Computed values

Formula; Symmetry; Theory; Volume per atom [Å3/atom]; experimental value
orthorhombic Cd4P2I3; Pbca, orthorhombic; BLYP; 32.9; volume = 28.83 Å³/atom (diffraction)
ErAG (Er3Al5O12); -; PBE+D3; 10.7; volume = 10.72 Å³/atom (102 K, diffraction)
scheelite-type PbWO4; -; optB86b-vdW; 15.1; volume = 14.81 Å³/atom (290 K, diffraction)
cubic Laves phase HoPt2; -; r2SCAN; 18.4; volume = 18.19 Å³/atom (diffraction)
åkermanite (Ca2MgSi2O7); -; optB86b-vdW; 12.8; volume = 12.81 Å³/atom (diffraction)
powellite (CaMoO4); -; PBEsol; 12.8; volume = 12.99 Å³/atom (298 K, diffraction)
orthorhombic Mg3(BO3)2; Pnnm, orthorhombic; B3LYP; 9.4; volume = 9.29 Å³/atom (diffraction)
YNi2B2C; I4/mmm; r²SCAN+D3; 10.6; -
wurtzite BeO; P63mc; r²SCAN+D4; 6.8; volume = 6.90 Å³/atom (diffraction)
defect chalcopyrite ZnIn2Te4; -; revTPSS; 33.8; -
marcasite-type OsAs2; -; r²SCAN0; 16.6; volume = 16.66 Å³/atom (298 K, diffraction)
witherite (BaCO3); Pnma, orthorhombic; r2SCAN; 15.5; volume = 15.23 Å³/atom (diffraction)
α-SrSiO3; C2/c, monoclinic; PBEsol; 14.8; volume = 14.92 Å³/atom (293 K, diffraction)
MnP-type NiSi; Pnma, orthorhombic; rVV10; 12.5; volume = 12.10 Å³/atom (diffraction)
tetragonal KIO4; I41/a, tetragonal; revPBE+D3; 18.1; volume = 17.49 Å³/atom (diffraction)
CdCl2-type NiCl2; -; vdW-DF-cx; 19.4; volume = 20.31 Å³/atom (diffraction)